Computed values

compound  space group  system  functional  remark  result  measured
ilmenite-type MgGeO3  R-3  -  r2SCAN+D3(BJ)  -  volume 10 Å³ per atom  volume 9.67 Å³/atom (diffraction)
monoclinic Mg₂PbSe₂S  C2/m, #12  -  PBE0+SOC  -  computed band gap 1.9 eV  -
tetragonal Ga₄As₂BiP  I-4, #82  +1.6% biaxial strain in the (110) plane  AM05  -  energy relative to the unstrained cell 4.950 meV/atom; mean in-plane stress, positive in tension 1.979 GPa  -
orthorhombic Ca-Ag-Ga compound CaAg₃Ga₂  Cmmm, #65  -2% biaxial strain in the (001) plane  rev-vdW-DF2  -  computed band gap 0.0 eV  -
Ti2CN  P-3m1  -  WC  -  density of states within about 0.4 eV of the Fermi level 0.289 states/eV per atom  -
tetragonal Hf-Ru-Ga compound HfRuGa₅  P4/mmm, #123  -  vdW-DF3-opt1  -  density of states within about 0.2 eV of the Fermi level 0.379 states/eV per atom  -
tetragonal cesium rubidium calcium arsenide CsRbCa₂As₂  P4mm, #99  -  PET-MAD-S 1.6 (machine-learned potential)  -  formation energy -1.1 eV per atom  -
tetragonal rubidium fluoride RbF₂  I4/mmm, #139  +3% uniaxial strain along [100], other dimensions held  AM05  -  computed band gap 0.0 eV  -
trigonal MgSnTeO₆  P312, #149  -  MACE-MPA-0 (machine-learned potential)  -  volume 12 Å³ per atom  -
Mg2SSe  R-3m  -1% biaxial strain in the (0001) plane  DFT (r2SCAN)  -  lowest optical phonon at the zone centre (negative if imaginary) 142.1 cm⁻¹; mean lattice thermal conductivity at 300 K 6.324 W/(m K); lattice thermal conductivity across the c axis at 300 K 6.319 W/(m K); lattice thermal conductivity along the c axis at 300 K 6.335 W/(m K); mean lattice thermal conductivity at 300 K with a single isotope of each element 6.541 W/(m K)  -
TlCdFBr2  P21/m  +1% biaxial strain in the (001) plane  HSE06+BSE  -  refractive index at 589 nm with excitons 2.256  -
tetragonal Rh-Pd-Sn compound RhPd₂Sn  P4/mmm, #123  -  DFT (r2SCAN)  -  lowest optical phonon at the zone centre (negative if imaginary) 110.2 cm⁻¹  -
tetragonal calcium zinc platinum nitride Ca₂ZnPtN  P4/mmm, #123  -  DFT (r2SCAN)  -  bulk modulus 81 GPa  -
rhombohedral ScSbCr₂O₆  R3, #146  -  hybrid DFT (HSE06)  not the ground state  formation energy -2.3 eV per atom  -
trigonal Ga₂Al₂PAs₃  P3m1, #156  -  DFT-PBEsol  without LO-TO splitting  highest zone-center phonon frequency 423 cm⁻¹  -
trigonal hafnium titanium telluride Hf₂TiTe₆  P-3m1, #164  -  rVV10  -  formation energy -0.7 eV per atom  -